Computed values

Compound, Space group, System, Method, Result, experiment
tetragonal TlZn2AuTe4, No. 121, -, hybrid DFT (HSE06), calculated minimum direct band gap 0.36 eV, -
GaP, F-43m, temperature: 300, "Boltzmann equation in PET-MAD, on a structure that the potential relaxed and DFT didn't", "κC/(κP + κC) at 300 K (phonon BTE, ML potential) 0.72 %; Γ_4ph/Γ_total of heat-carrying modes (300 K, BTE, ML potential) 18.9 %; phonon MFP at 50% of cumulative κL at 300 K from the Boltzmann transport equation with an MLIP 630.9 nm; MLIP lattice thermal conductivity in the a direction at 300 K from the phonon BTE 88.66 W/mK; κL along b at 300 K (BTE, MLIP) 88.66 W/mK; c-axis κ_lat at 300 K from Boltzmann transport with a machine-learned force field 88.66 W/mK", "thermal conductivity = 100 W/(m K) (300 K), thermal conductivity = 110 W/(m K) (300 K)"